orthorhombic ZrCu2Be2Si (zirconium copper beryllium silicide) (space group Cmmm) / r2SCAN / volume 12.2 Å³ per atom
hexagonal Ta5Ga3C (tantalum gallium carbide) (space group P63/mcm) / r2SCAN / volume 15.1 Å³ per atom
monoclinic KTlO (potassium thallium oxide) (space group C2/m) / r2SCAN+rVV10 / density 6.33 g/cm³ / energy above competing phases -108 meV/atom / cohesive energy 3.17 eV/atom
rhombohedral InAlSe3 (indium aluminum selenide) (space group R3m) / r2SCAN+rVV10 / mass that the first step gives off as Se 10.4 %
orthorhombic zinc germanium dinitride (space group Pna21) / derived from the RPA on formation and cohesion (on PBEsol's orbitals) / formation energy per N atom by the RPA -0.57 eV
monoclinic CoZrBr6 (cobalt zirconium bromide) (space group P21) / r2SCAN+U / density 3.67 g/cm³ / energy above competing phases 25 meV/atom
orthorhombic dipotassium tritelluride (K2Te3) (space group Imma) / r2SCAN+rVV10 / volume 38.7 Å³ per atom [measured: K2Te3 (Pnma): volume 37.70 Å³/atom (diffraction)]
BaNiF4 (space group C2/c) / r2SCAN+U / largest atomic moment 1.73 μB / magnetisation 0.00 T / lead of parallel spins over the best other order -13 meV per magnetic atom [measured: BaNiF4 (orthorhombic, Cmc21): ordered moment 1.96 μB (for Ni, 4.2 K)]
hexagonal RbSbTe2 (space group P63/mmc) / r2SCAN+rVV10 / volume 36.8 Å³ per atom
MnNbBr6 (space group R3) / r2SCAN+U+rVV10 (remark: the magnetic order is undecided) / net magnetic moment 0.75 μB per atom
hexagonal Cs3RbTe4 (cesium rubidium telluride) (space group P-6m2) / HSE06 / computed band gap 1.68 eV
monoclinic VS2Br2 (space group C2/m) / r2SCAN+rVV10 / net magnetic moment 0.00 μB per atom
cubic nickel(II) orthosilicate (Ni2SiO4) (space group Fd-3m) / PBE / shear modulus 87 GPa / Young's modulus 227 GPa [measured: shear modulus 106 GPa (spinel, single crystal, 298 K)]
rhombohedral NaH6AsO6 (space group R3) / r2SCAN+rVV10 / formation energy -1.28 eV per atom
hexagonal intermetallic SmPdTl (space group P-62m) / PBE (remark: 4f moments left out) / net magnetic moment 0.00 μB per atom
monoclinic TlGaAlF7 (thallium gallium aluminum fluoride) (space group C2/m) / r2SCAN+rVV10 / bulk modulus 48 GPa